DFT results

With LDA, we obtain for Sr2HfSnO6 (P4/mmm) (P = 9 GPa) a change in volume of -4.379 %. Measurements on BP (F-43m) find a Poisson's ratio of 0.19. With rev-vdW-DF2, we obtain for BP (boron phosphide) (P6_3/mmc) (remark: doubtful) an elastic constant C44 of 7.67 GPa and a Poisson's ratio (Hill average) of 0.226. Calculations on GeSi2C2Sn (Imm2) with PET-OMAD-S (machine-learned potential) yield a formation energy of 0.21 eV/atom. When La2CoTiO6 (P21/c) is measured, the ordered moment is 2.88 μB (for Co, 1.5 K, neutron powder diffraction). With PBEsol, we obtain for La2CoTiO6 (Fm-3m) (remark: not the ground state) a density of states within about 0.2 eV of the Fermi level of 0.505 states/eV per atom, a spin polarisation near the Fermi level of -74.83 % and a largest spin moment on one atom of 2.461 μB. With r²SCAN, we obtain for VW3 (Cmmm) (+1.6% equibiaxial strain in (010)) (remark: doubtful) an energy relative to the unstrained cell of 10.31 meV/atom. Calculations on PbSi3C3Sn (P3m1) (+1.5% shear strain between [1-100] and [0001]) with rVV10 yield a density of states within about 0.2 eV of the Fermi level of 0.213 states/eV per atom, an energy relative to the unstrained cell of -0.232 meV/atom and a shear stress of -0.255 GPa. Calculations on LiOH (lithium hydroxide) (P4/nmm) (uniaxial [100] strain of -0.75%) with GW (G0W0 from PBE) yield a calculated smallest direct gap of 7.504 eV. Calculations on FeSi-type OsSi (P213) with PBEsol yield an elastic constant C44 of 158.6 GPa and a Poisson's ratio (Hill average) of 0.339. With PBEsol, we obtain for Ba3SrSi8 (Cmmm) (-0.8% equibiaxial strain in (001)) a volume of 23.7 Å³/atom. Calculations on NbTaSi4 (Pmma) with SevenNet-0 (machine-learned potential) yield a formation energy of -0.48 eV/atom. Calculations on Cs2SrV4O12 (P4/mmm) (-3% uniaxial strain along [001]) with r²SCAN yield a mean electron effective mass of 2.35 m_e. Calculations on Zr2N2ClBr (Pmm2) (in the unit cell of Ti2N2ClBr) with LDA (VWN) yield a calculated smallest direct gap of 2.186 eV. Calculations on MoPtSe4 (P2/m) with PBEsol (remark: not the ground state) yield a calculated band gap of 0.00 eV. Calculations on Ca2GeCrO5 (Cm) with r²SCAN yield a net magnetic moment of 0.15 μB/atom. Calculations on Na2SrV4O12 (P4/nbm) (+3% uniaxial strain along [110]) with PBEsol yield an energy relative to the unstrained cell of 2.267 meV/atom and a uniaxial stress, positive in tension of 1.747 GPa. Calculations on La2FeAlO6 (P4/mmm) with TPSS yield a density of states within about 0.2 eV of the Fermi level of 0.253 states/eV per atom and a spin polarisation near the Fermi level of -57.83 %. Calculations on PtSn4 (Ccce) with PBEsol (remark: doubtful: it includes the strain energy of another functional's geometry) yield a formation energy of -0.31 eV/atom. In the lab, unstrained CaS (Fm-3m) shows a smallest direct gap of 5.3 eV. With revPBE, we obtain for oldhamite (calcium sulfide) (uniaxial [001] strain of -1%) a calculated smallest direct gap of 3.280 eV. Calculations on LiMg6MnO8 (P4/mmm) (+2% equibiaxial strain in (100), other strain components zero) with PBEsol (remark: doubtful: the average over energy may be far from the value at the Fermi level itself, and can even change the other way) yield a spin polarisation near the Fermi level of 62.83 %. With WC, we obtain for Sr2RuO2S2 (Imm2) (remark: doubtful: it includes the strain energy of another functional's geometry) a formation energy of -1.61 eV/atom. With PBE, we obtain for AuSiAs (F-43m) (in the unit cell of NiSiAs) (remark: doubtful) a density of states within about 0.2 eV of the Fermi level of 0.150 states/eV per atom and a mean Fermi velocity of 5.026 10⁵ m/s. Calculations on GeSi3 (P3m1) (P = 2 GPa) with PBE yield a calculated band gap of 0.35 eV. With PBE, we obtain for KYF4 (potassium yttrium tetrafluoride) (R-3m) (sheared by +4.5% between the [0001] and [1-100] axes) a lowest optical phonon at the zone centre (negative if imaginary) of 81.70 cm⁻¹. Calculations on NaCl-type yttrium antimonide with PBEsol yield a calculated band gap of 0.00 eV. Calculations on Ruddlesden-Popper Sr2ZrO4 (-4.5% equibiaxial strain in (001), other strain components zero) with PBEsol (remark: doubtful) yield a hole mass (harmonic mean over directions) of 1.261 m_e. With r²SCAN, we obtain for Ba2CaCl6 (I4/mmm) (remark: doubtful: it includes the strain energy of another functional's geometry) a formation energy of -2.72 eV/atom. Calculations on Ba2TiSnO6 (Pmm2) with PBEsol yield a volume of 13.4 Å³/atom. In the lab, unstrained SiC (4H, P63mc) shows an electron mass of 0.36 m_e (300 K). Calculations on 4H-silicon carbide (+3% equibiaxial strain in (0001)) with PBE yield a mean electron effective mass of 0.34 m_e. With r²SCAN, we obtain for SnNF (F-43m) a calculated band gap of 0.93 eV. Calculations on Gd5Ga3B (P6_3/mcm) with PBE+U yield a largest spin moment on one atom of 7.020 μB. Calculations on V4GaO8 (F-43m) with r²SCAN yield a formation energy of -2.41 eV/atom. With PBEsol, we obtain for BaPI (Cc) a formation energy of -0.81 eV/atom.